We ran HSE06 on alpha-BiB3O6 [C2] and found that its theoretical energy band gap is 5.29 eV. In the lab, it shows a band gap of 4.55 eV (single crystal).

We ran rev-vdW-DF2 on orthorhombic AuICl2 [C2221] and found that its theoretical energy band gap is 0.33 eV.

When rhombohedral Ge2TeSe [R3m] is calculated with an independent-particle absorption spectrum (r2SCAN, shifted to G0W0's gap), the α at λ = 1064 nm is 12.59 per μm, the optical birefringence at 1064 nm is 1.655, the n(1064 nm) is 5.12 and the theoretical absorption onset relative to the band gap is 0.54 eV.

We ran r2SCAN with the coupling to phonons on CuAl2-type CuIn2 [I4/mcm] and found that its Sommerfeld constant γ from r2SCAN is 3.66 mJ/(mol K²).

We ran r²SCAN on Zr3TiO8 [P1] (remark: without LO-TO splitting) and found that its highest-frequency Γ mode without LO–TO splitting is 770 cm-1.

When hexagonal RbScO2 [P63/mmc] (temperature: 300) is calculated with Boltzmann equation in r2SCAN, the isotropic average of the lattice thermal conductivity at 300 K at the r2SCAN level is 9 W/m·K, the lowest directional κ_L at 300 K (r2SCAN, phonon BTE) is 7.15 W/m·K, the ratio of largest to smallest principal lattice thermal conductivity at 300 K from the phonon Boltzmann equation at the r²SCAN level is 1.39, the mean ratio of phonon line width to phonon frequency at 300 K (DFT-BTE, r2SCAN) is 2.4 % and the coherence fraction κ_C/(κ_P + κ_C) at 300 K from r2SCAN BTE calculations is 2 %.

When monoclinic RbLaPdO3 [C2/m] is calculated with r²SCAN (remark: or more), the hole effective mass in the heaviest direction is 50 m_e.

When sulvanite (Cu3VS4) is calculated with the Bethe-Salpeter equation (on r2SCAN's bands), the S_1 exciton binding energy (BSE) is 0.355 eV, the offset above S_1 of the lowest singlet exciton that is not optically dark is 208 meV and the singlet–triplet energy gap ΔE_ST is 75.3 meV.

We ran a fit to the RPA's screening (on r2SCAN's bands) on rhombohedral rubidium dichloroiodide [R-3m] and found that its inverse screening length μ is 1.23 Å⁻¹.

We ran r²SCAN on rhombohedral SrZrN2 [R-3m] and found that its density is 5.89 g/cm^3, its ΔE vs. competing phases is -85 meV per atom and its atomisation energy per atom is 5.83 eV per atom.

We ran HSE06 on trigonal K2SeF6 [P-3m1] and found that its theoretical energy band gap is 5.26 eV.

When C15 CaAl2 [Fd-3m] is calculated with PBEsol, the ρ_el-ph (T = 300 K, lowest-resistivity direction) is 10.38 μΩ cm, the maximum-to-minimum directional resistivity ratio is 1.00, the phonon contribution to the electrical resistivity at 77 K (Ziman formula) is 1.06 μΩ cm, the relative temperature coefficient of the electron-phonon resistivity, d(ln ρ)/dT, at 300 K is 0.39 % per K, the Drude scattering time τ at 300 K is 13.7 fs and the PBEsol plasma energy is 5.87 eV.